Simulation summary

r2SCAN predicts that tetragonal Ag2Cu2TiS4 (I-42m) has a cell length a of 5.528 Å, a lattice constant c of 11.69 Å, a theoretical density of 4.825 g cm⁻³ and a mean NN distance of 2.358 Å.
r2SCAN predicts that CaTiO3 (R-3) has a cell length a of 5.285 Å, a lattice constant c of 15.01 Å, a theoretical density of 3.731 g cm⁻³, a mean NN distance of 1.960 Å and an average distance from Ca to its 6 nearest neighbors of 2.348 Å. Measurements on CaTiO3 (orthorhombic, Pnma) find a density of 4.1 g/cm³.
r2SCAN gives monoclinic CoAuBi3 (P2_1/m) (+1% biaxial strain parallel to (001)) a cell length a of 7.845 Å, a lattice constant b of 4.086 Å, a lattice constant c of 7.887 Å, a theoretical density of 11.73 g cm⁻³, a mean NN distance of 2.738 Å and a shortest Bi–X distance (X in the first shell) of 2.675 Å.
HSE06 predicts that rhombohedral MgCd2ZnTe4 (R3m) has a cell length a of 4.548 Å, a lattice constant c of 44.68 Å, a theoretical density of 5.135 g cm⁻³ and a mean NN distance of 2.761 Å.
r2SCAN predicts that hexagonal Ti3Mo3Ge2Si (P-62m) (uniaxial strain ε = +2% along [0001]) has a cell length a of 6.957 Å, a lattice constant c of 3.339 Å, a theoretical density of 7.177 g cm⁻³, a mean NN distance of 2.563 Å, a shortest Ge–X distance (X in the first shell) of 2.615 Å and a distance from Ge to its farthest first-shell neighbor of 2.734 Å.
r2SCAN predicts that cubic AcSCl (F-43m) has a cell length a of 7.060 Å, a theoretical density of 5.561 g cm⁻³, a mean NN distance of 3.057 Å and an average distance from S to its 4 nearest neighbors of 3.057 Å.
r2SCAN predicts that CdHg2Te3 (I-4m2) has a cell length a of 4.651 Å, a lattice constant c of 19.65 Å, a theoretical density of 7.003 g cm⁻³ and a mean NN distance of 2.842 Å.
r2SCAN predicts that Pb2CdSnTe4 (R3m) (-1% uniaxial strain along [0001]) has a cell length a of 4.533 Å, a lattice constant c of 43.61 Å, a theoretical density of 7.420 g cm⁻³, a mean NN distance of 3.161 Å, a shortest Pb–X distance (X in the first shell) of 3.230 Å and a distance from Pb to its farthest first-shell neighbor of 3.264 Å.
HSE06 predicts that tetragonal Sr2Ca2Bi2S (I4/mmm) (uniaxial strain ε = -4.5% along [001]) has a cell length a of 5.265 Å, a lattice constant c of 16.63 Å, a theoretical density of 5.080 g cm⁻³, a mean NN distance of 2.887 Å, a shortest Bi–X distance (X in the first shell) of 3.244 Å and a distance from Bi to its farthest first-shell neighbor of 3.798 Å.
r2SCAN gives NbPt (Pmma) (-1.6% uniaxial strain along [001]) a cell length a of 4.648 Å, a lattice constant b of 2.800 Å, a lattice constant c of 4.951 Å, a theoretical density of 14.84 g cm⁻³, a mean NN distance of 2.800 Å and a shortest Pt–X distance (X in the first shell) of 2.800 Å.
r2SCAN gives monoclinic Ca2HfZrSbP3 (Pm) (+0.5% biaxial strain parallel to (001)) a cell length a of 6.864 Å, a lattice constant b of 3.936 Å, a lattice constant c of 7.162 Å, a theoretical density of 5.110 g cm⁻³, a mean NN distance of 2.738 Å and a shortest Hf–X distance (X in the first shell) of 2.623 Å.
r2SCAN predicts that rhombohedral Al4P2AsSb (R3m) has a cell length a of 4.025 Å, a lattice constant c of 39.61 Å, a theoretical density of 3.285 g cm⁻³, a mean NN distance of 2.425 Å, a shortest Sb–X distance (X in the first shell) of 2.566 Å and a distance from Sb to its farthest first-shell neighbor of 2.656 Å.
PBEsol predicts that orthorhombic BaCdAu2Zn (F222) has a cell length a of 6.221 Å, a lattice constant b of 6.229 Å, a lattice constant c of 12.15 Å, a theoretical density of 10.01 g cm⁻³, a mean NN distance of 2.876 Å and an average distance from Zn to its 8 nearest neighbors of 2.927 Å.
r2SCAN predicts that cubic AgSn2 (Fm-3m) (+1.6% biaxial strain parallel to (111)) has a cell length a of 6.733 Å, a theoretical density of 7.527 g cm⁻³, a mean NN distance of 2.883 Å, a shortest Sn–X distance (X in the first shell) of 2.883 Å, a distance from Sn to its farthest first-shell neighbor of 2.927 Å and an out-of-plane strain ε⊥ for the (111) orientation of -3.420 %.
HSE06 predicts that B2NP (P3m1) (at 8 GPa) has a cell length a of 2.840 Å, a lattice constant c of 4.800 Å, a theoretical density of 3.297 g cm⁻³, a mean NN distance of 1.670 Å, a shortest N–X distance (X in the first shell) of 1.576 Å and a distance from N to its farthest first-shell neighbor of 1.708 Å.
PBEsol gives orthorhombic Cu2SiS3 (Cmc2_1) a cell length a of 10.82 Å, a lattice constant b of 6.296 Å, a lattice constant c of 6.007 Å, a theoretical density of 4.078 g cm⁻³ and a mean NN distance of 2.169 Å. In the lab, it shows a = 3.684, c = 6.004 Å (high-temperature form, 298 K, on the paper's own axes) and a density of 3.81 g/cm³ (high-temperature form).
r²SCAN+D3(BJ) predicts that β-gallium(II) sulfide (P6_3/mmc) (uniaxial strain ε = +2.25% along [0001]) has a cell length a of 3.573 Å, a lattice constant c of 15.84 Å, a theoretical density of 3.862 g cm⁻³, a mean NN distance of 2.327 Å, a shortest Ga–X distance (X in the first shell) of 2.327 Å and a distance from Ga to its farthest first-shell neighbor of 2.439 Å. When unstrained GaS (P63/mmc) is measured, a = 3.587, c = 15.492 Å (quoted experimental value). When unstrained GaS (hexagonal (lamellar), P63/mmc) is measured, the density is 3.86 g/cm³.
r2SCAN gives orthorhombic YAgSSe (Cmm2) (uniaxial strain ε = +2.25% along [010]) a cell length a of 9.164 Å, a lattice constant b of 9.900 Å, a lattice constant c of 4.128 Å, a theoretical density of 5.458 g cm⁻³, a mean NN distance of 2.694 Å and a shortest Ag–X distance (X in the first shell) of 2.670 Å.
PBEsol predicts that triclinic Au2Cu (P-1) has a cell length a of 2.859 Å, a lattice constant b of 2.863 Å, a lattice constant c of 5.901 Å, a theoretical density of 16.72 g cm⁻³, a mean NN distance of 2.650 Å and an average distance from Cu to its 12 nearest neighbors of 2.726 Å.
r2SCAN predicts that tetragonal Ir3PtGa4 (P4/mmm) has a cell length a of 2.902 Å, a lattice constant c of 13.43 Å, a theoretical density of 15.43 g cm⁻³ and a mean NN distance of 2.634 Å.
PBEsol gives hexagonal YScCSe (P6_3mc) a cell length a of 3.597 Å, a lattice constant c of 12.67 Å, a theoretical density of 5.260 g cm⁻³ and a mean NN distance of 2.501 Å.
r2SCAN gives chalcopyrite ZGP (I-42d) (+1.2% biaxial strain parallel to (001)) a cell length a of 5.510 Å, a lattice constant c of 10.61 Å, a theoretical density of 4.122 g cm⁻³, a mean NN distance of 2.348 Å, a shortest Zn–X distance (X in the first shell) of 2.374 Å and a distance from Zn to its farthest first-shell neighbor of 2.374 Å. In the lab, unstrained ZnGeP2 (chalcopyrite, I-42d) shows a = 5.465, c = 10.771 Å and a density of 4.04 g/cm³ (298 K).
r2SCAN predicts that tetragonal Ca4S3Se (P4/mmm) (P = 0.5 GPa) has a cell length a of 4.062 Å, a lattice constant c of 11.48 Å, a theoretical density of 2.942 g cm⁻³ and a mean NN distance of 2.838 Å.
r2SCAN gives Sn4S7Te (R3m) a cell length a of 7.585 Å, a lattice constant c of 18.07 Å, a theoretical density of 4.574 g cm⁻³ and a mean NN distance of 2.608 Å.
rVV10 gives rhombohedral In3Te4 (R-3m) (-0.5% biaxial strain parallel to (0001)) a cell length a of 4.363 Å, a lattice constant c of 41.10 Å, a theoretical density of 6.283 g cm⁻³, a mean NN distance of 3.002 Å, a shortest Te–X distance (X in the first shell) of 2.933 Å and a distance from Te to its farthest first-shell neighbor of 3.277 Å. When unstrained In3Te4 (hR7, R-3m) is measured, a = 4.27, c = 40.9 Å.
r2SCAN predicts that monoclinic SnCd5S2Te4 (Cm) (remark: doubtful: two programs disagree under PBEsol) has a cell length a of 18.12 Å.
r2SCAN predicts that rhombohedral Al4C3 (R-3m) (-2% biaxial strain in the (10-10) plane) has a cell length a of 3.344 Å, a lattice constant c of 24.43 Å, a theoretical density of 3.079 g cm⁻³, a mean NN distance of 1.935 Å, a shortest Al–X distance (X in the first shell) of 1.885 Å and a distance from Al to its farthest first-shell neighbor of 2.190 Å. As measured, unstrained Al4C3 (hexagonal, R-3m) has a density of 2.99 g/cm³. As measured, unstrained Al4C3 (rhombohedral, R-3m) has a = 3.325, c = 24.94 Å.
r²SCAN+D3(BJ) predicts that monoclinic SnPtS2Te2 (P2/m) (uniaxial strain ε = -2.4% along [100]) has a cell length a of 6.003 Å, a lattice constant b of 3.868 Å, a lattice constant c of 6.587 Å, a theoretical density of 6.913 g cm⁻³, a mean NN distance of 2.534 Å and a shortest Te–X distance (X in the first shell) of 2.687 Å.
r2SCAN predicts that Cs4AsI (R-3m) has a cell length a of 6.381 Å, a lattice constant c of 30.10 Å, a theoretical density of 3.442 g cm⁻³, a mean NN distance of 3.641 Å and an average distance from As to its 8 nearest neighbors of 3.689 Å.
r²SCAN+D3(BJ) predicts that orthorhombic CN2OS2 (P2_12_12_1) (P = 1 GPa) has a cell length a of 4.061 Å, a lattice constant b of 9.289 Å, a lattice constant c of 10.30 Å, a theoretical density of 2.053 g cm⁻³, a mean NN distance of 1.407 Å and a shortest O–X distance (X in the first shell) of 1.466 Å.
r2SCAN gives Li2O (Pnma) a cell length a of 5.055 Å, a lattice constant b of 3.090 Å, a lattice constant c of 5.813 Å, a theoretical density of 2.186 g cm⁻³, a mean NN distance of 1.939 Å and a shortest Li–X distance (X in the first shell) of 1.938 Å. In experiments on Li2O (fluorite, Fm-3m), the density is 2.01 g/cm³ (X-ray).
HSE06 predicts that monoclinic Ca2InSbO6 (C2/m) has a cell length a of 9.682 Å, a lattice constant b of 5.650 Å, a lattice constant c of 5.607 Å, a theoretical density of 5.437 g cm⁻³, a mean NN distance of 2.059 Å and a β angle of the conventional unit cell of 124.7 degrees.